DFT results

crystal  symmetry  functional  volume [Å³ per atom]  observed
WAlP  I4mm  r²SCAN  13.9  -
NpRb2O3  Cmc21  r²SCAN  21.6  -
Cd2YbGd  Fm-3m  r²SCAN  26.5  -
Rh5MnSc4  P4/mmm  r²SCAN  16.0  -
elemental manganese (Mn)  I4/mmm  r²SCAN  14.9  Mn (I-43m): volume = 12.20 Å³/atom (diffraction)
ReTaSi  P-62m  r²SCAN  14.7  -
PtNb4Ta  P21/m  r²SCAN  17.4  -
Pd9NiMn2  P4/mmm  r²SCAN  14.6  -